DFT results

We ran DFT (r2SCAN) on L12 TiPt3 (Pm-3m) (+1% uniaxial strain along [001]) (remark: doubtful) and found that its density of states within about 0.2 eV of the Fermi level is 0.387 states/eV per atom.
When Rh2AgGe (Fm-3m) is calculated with PBEsol+SOC, the bulk modulus is 209 GPa.
When orthorhombic Cd2ZnS2Se (Cmc2_1, no. 36) is calculated with DFT-PBEsol, the formation energy is -0.65 eV/atom.
When monoclinic BeMg2Te2Se (Cm, no. 8) is calculated with mBEEF (remark: doubtful: it includes the strain energy of another functional's geometry), the formation energy is -0.85 eV/atom.
We ran hybrid DFT (HSE06) on orthorhombic LuAu2 (Cmmm, no. 65) (on the lattice of UAu2) and found that its computed band gap is 0.00 eV.
We ran DFT (r2SCAN) on BaCu2InSe3S (Cm) (-1.5% uniaxial strain along [010]) and found that its volume is 24.6 Å³/atom.
We ran DFT-PBEsol on orthorhombic Ti5In (Cmmm, no. 65) (-0.75% uniaxial strain along [010]) and found that its density of states within about 0.2 eV of the Fermi level is 1.346 states/eV per atom, its energy relative to the unstrained cell is 0.201 meV/atom and its uniaxial stress, positive in tension is -0.324 GPa.
When Pt2CuZn (Fm-3m) is calculated with DFT (LDA), the computed band gap is 0.00 eV.
We ran PET-MAD-S 1.6 (machine-learned potential) on Al4SnSe8 (R3m) and found that its elastic constant C44 is 22.20 GPa, its Poisson's ratio (Hill average) is 0.306, its longitudinal speed of sound in a polycrystal is 4.403 km/s, its transverse speed of sound in a polycrystal is 2.326 km/s and its elastic Debye temperature is 272.2 K.
We ran DFT (r2SCAN) on tetragonal AlTa4W5 (P4/mmm, no. 123) and found that its volume is 16.6 Å³/atom.
When orthorhombic TiFe2Si3 (Cmmm, no. 65) is calculated with hybrid DFT (HSE06) (remark: doubtful: it includes the strain energy of another functional's geometry), the formation energy is 0.12 eV/atom.
When cubic ordered Cs0.25Li0.75TaO3 (Im-3, no. 204) is calculated with DFT (r2SCAN), the volume is 11.6 Å³/atom.
When rhombohedral Hf2Mn3Ir (R-3m, no. 166) (spins up-up-down) is calculated with AM05, the density of states within about 0.2 eV of the Fermi level is 1.015 states/eV per atom, the spin polarisation near the Fermi level is 2.25 % and the largest spin moment on one atom is 1.435 μB.
We ran r2SCAN+rVV10 on rhombohedral ordered RbPbAs0.5P0.5 (R3m, no. 160) and found that its electron effective mass is 0.27 m_e.
We ran LAK on monoclinic AlGaO3 (C2/c, no. 15) (-1.6% biaxial strain in the (001) plane) and found that its computed band gap is 4.15 eV. In experiments on AlGaO3 (alloy, R-3c), the band gap is 6.45 eV (film, XPS energy-loss onset).
When cubic Zr6CuSn (Pm-3, no. 200) (+1% uniaxial strain along [111]) is calculated with DFT (r2SCAN), the volume is 21.3 Å³/atom.